Computed values

| Formula | Symmetry | System | experiment | Theory | Remark | Result |
|---|---|---|---|---|---|---|
| tantalum tungsten molybdenum selenide Ta2WMoSe8 | P-6m2 | +1.6% uniaxial strain along [11-20], other dimensions held | - | HSE06+D3(BJ) | - | electronic density of states near the Fermi level (within about 0.4 eV) 0.272 states/eV per atom |
| Ti5Mo4Ni intermetallic | P4/mmm | - | - | DFT-PBEsol | without LO-TO splitting | highest-frequency Γ mode without LO–TO splitting 294 cm⁻¹ |
| O'3-sodium nickel oxide | C2/m | - | ordered moment = 1 μB (monoclinic Jahn-Teller distorted layered structure, powder, for Ni, neutron diffraction) | LDA+U | - | largest atomic spin magnetic moment 1.044 Bohr magnetons |
| ScGeBiTe4 | - | isolated sheet, +0.5% biaxial strain in its plane | - | GLLB-SC | - | mh* (harmonic average over directions) 0.498 m_0 |